Simulation summary

NiPtP6 (No. 12), (10-1)-oriented surface
functional: DFT-r2SCAN
specific surface energy: 0.8 J/m^2

Cs3Ga13As10 (No. 148)
functional: r2SCAN+rVV10
E_hull (compound itself excluded from the hull): 36 meV/atom
cohesive energy Ec: 3.19 eV/atom

CoRuAl2 (No. 225), (110)-oriented surface
functional: RPBE
hydrogen adsorption energy calculated with the RPBE functional: -0.58 eV

Na5Au3Hf4O12 (No. 12)
functional: DFT-r2SCAN
calculated band gap: 2.5 eV

Hf2Zn2GeSi (Pmn21), (012) surface
functional: DFT-r2SCAN
specific surface energy: 1.5 J/m^2

BiW2Se3SBr2Cl (No. 2)
functional: DFT-r2SCAN
ρ_calc: 6.53 g/cm3
E_hull (compound itself excluded from the hull): 24 meV/atom
cohesive energy Ec: 4.04 eV/atom

Mg27Te23S4 (F-43m)
functional: a hybrid's calculation of manganese's light (HSE06 ΔSCF on r2SCAN+U's structure, scaled to measurement)
Mn²⁺ emission energy: 2.4 eV

Y4RhSn4 (No. 12), (001)-oriented surface
functional: DFT-r2SCAN
specific surface energy: 0.9 J/m^2

RbDyTe2 (R-3m)
functional: r2SCAN+rVV10
K0: 32 GPa

Zn5InGaO8 (No. 11)
functional: DFT-r2SCAN
K0: 156 GPa

Th3Sb2F6 (No. 189)
functional: DD-RSH-CAM with spin-orbit coupling
calculated band gap: 1.3 eV

Mg25Sn2As14 (No. 1)
functional: r2SCAN+rVV10
magnetic moment per atom: 0.0 μB per atom